Computed values

W4IrB4 [C2/m] by DFT-r2SCAN => density 16.43 g/cm³, energy above competing phases 48 meV/atom, cohesive energy 7.41 eV/atom, states at Fermi level 0.38 per eV per atom
pyrite-type zinc disulfide by DFT-r2SCAN => computed least direct gap 2.00 eV
orthorhombic cobalt oxide hydroxide [Cmc21, orthorhombic] by r2SCAN+U+rVV10 => magnetic moment 0.00 μB per atom
KClO4 [Pnma], compare: mixture by RPBE => volume in RPBE 18.57 Å³ per atom, formation energy in RPBE -0.500 eV per atom; vs experimental value: volume = 14.80 Å³/atom (120 K, diffraction), formation enthalpy = -432.8 kJ/mol (298.15 K)
CsMn2(PO4)2 [I-4] by DFT-r2SCAN => computed least direct gap 0.52 eV
Li6Mn2O5 [Immm], double counting: following, kelvin: 600 by PBEsol+DMFT at 600 K, paramagnetic => gap of the paramagnet by DMFT 4.0 eV, paramagnet's largest lasting local moment along one axis by DMFT 4.8 μB, largest instantaneous local moment along one axis by DMFT 4.83 μB
Cs3TlPoS [P-1] by r2SCAN with spin-orbit coupling => band gap with spin-orbit coupling in r2SCAN 1.69 eV
AuTeI3 [C2/m] by r2SCAN+rVV10 => magnetic moment 0.00 μB per atom
Mg2Rh3Bi [Immm] by DFT-r2SCAN => volume 16.0 Å³ per atom
LiCaNiF6 [C2/c] by r2SCAN+U (remark: the magnetic order is undecided) => largest atomic moment 0.91 μB, magnetisation 0.11 T, lead of parallel spins over the best other order 0.0 meV per magnetic atom
La2CdZrO6 [P21/c] by DFT-HSE06 => computed least direct gap 5.58 eV
tetragonal K4TlI5 [I4/m, tetragonal] by r2SCAN+rVV10 => magnetic moment 0.00 μB per atom
trigonal ordered LiBa0.5Sr0.5Bi [P-3m1, trigonal] by DFT-r2SCAN => formation energy -1.02 eV per atom
Na2CuF4 [I4/mmm] by DFT-r2SCAN => largest atomic moment 0.66 μB, magnetisation 0.00 T, lead of parallel spins over the best other order -43 meV per magnetic atom
CuBe2AlSe4 [I-4] by r2SCANh => volume 19.2 Å³ per atom
orthorhombic Co2FeInSe4 [I212121, orthorhombic] by DFT-r2SCAN => largest atomic moment 3.15 μB, magnetisation 0.00 T, size of the spin polarisation at Fermi level 0.0 %, lead of parallel spins over the best other order -77.5 meV per magnetic atom